Computed values

In2CaTe4 [I-4, No. 82] was studied in AM05, where its elastic tensor component C13 equals 19.05 GPa, its elastic tensor component C33 equals 15.87 GPa, its elastic tensor component C44 equals 7.37 GPa, its VRH Poisson's ratio equals 0.352, its longitudinal wave velocity of the polycrystalline aggregate equals 2.414 km s⁻¹ and its polycrystalline shear wave velocity equals 1.153 km s⁻¹.
Within GGA-PBEsol, Y2La4O9 [C2/m, No. 12] (at a pressure of 10 GPa) is found to have a m_e* of 1.13 m0.
As measured, unstrained InSb (F-43m) has a volume of 34.12 Å³/atom (diffraction). wurtzite indium(III) antimonide (under uniaxial strain of +3.6% in the [11-20] direction) was studied in PET-OMat-S (machine-learned potential), where its average volume per atom equals 37.1 A^3/atom.
delta-vanadium mononitride was studied in DFT-LDA (remark: without LO-TO splitting), where its highest optical phonon frequency at Γ equals 421 1/cm.